Computed values

Formula, Space group, System, measured, Theory, Remark, Result
chalcopyrite copper indium diselenide, #122, -, "a = 5.789, c = 11.612 Å (chalcopyrite, 298 K), density = 5.77 g/cm³ (chalcopyrite)", DFT (PBEsol), -, cell length a 5.766 Å; c 11.61 Å; D_calc 5.790 g/cm^3; mean NN distance 2.453 Å; minimum first-shell distance around Cu 2.399 Å; longest Cu bond length in the first coordination shell 2.399 Å
Mn2OsC2, P4/mbm, -, -, DFT (PBE), -, highest spin moment of any atom 2.850 Bohr magnetons
monoclinic Be₃Zn₃S₄Se₂, #8, -, -, DFT (PBE), -, hole conductivity effective mass (directional harmonic mean) 0.429 m_e
rhombohedral TlBiS₂ (thallium bismuth sulfide), #166, -, "volume = 26.59 Å³/atom (295 K, diffraction)", SevenNet-0 (machine-learned potential), -, cell volume per atom 28.0 Å^3/atom
cubic SrRuO3, Pm-3m, at 12 GPa, "SrRuO3 (orthorhombic perovskite, Pnma) at ambient pressure: saturation moment per atom = 0.28 μB", DFT (PBE), not the ground state, magnetization M 0.34 Bohr magnetons per atom
monoclinic Ge₂Bi₂Te₅, #8, "under biaxial strain of +2% in the (100) plane, other dimensions fixed", -, DFT (PBE), doubtful: the gap is so narrow that the bands may be inverted, electron effective mass m* 0.15 m_e
rhombohedral GeScSbS₄, #160, -, -, rVV10, -, hole conductivity effective mass (directional harmonic mean) 0.451 m_e
InAs (indium(III) arsenide), -, -, "a = 6.058 Å (zincblende, ambient conditions), density = 5.66 g/cm³ (given as specific gravity)", DFT (PBE), -, cell length a 6.173 Å; D_calc 5.357 g/cm^3; mean NN distance 2.673 Å; minimum first-shell distance around In 2.673 Å; longest In bond length in the first coordination shell 2.673 Å
orthorhombic CaSnO₂Se, #38, -, -, CHGNet 0.3.0 (machine-learned potential), without LO-TO splitting, highest phonon wavenumber at q = 0 (without LO–TO splitting) 555 cm-1
tetragonal InNbO₄ (indium niobate), #115, -, -, DFT (PBEsol), -, heat of formation -2.25 eV/atom
orthorhombic HfZr₂Nb₂N₅, #71, "under biaxial strain of +3% in the (001) plane, other dimensions fixed", -, PET-OMat-S (machine-learned potential), -, "energy relative to the unstrained structure 35.66 meV/atom; average in-plane normal stress (+ tensile, − compressive) 15.49 GPa"
monoclinic ordered Sn₀.₅Ge₀.₅Se₀.₂₅S₀.₅Te₀.₂₅, #6, "ordered, space group Pm, 44% unlike pairs", -, MACE-MPA-0 (machine-learned potential), -, energy relative to the Pm ordering with 67% unlike pairs 7.054 meV/atom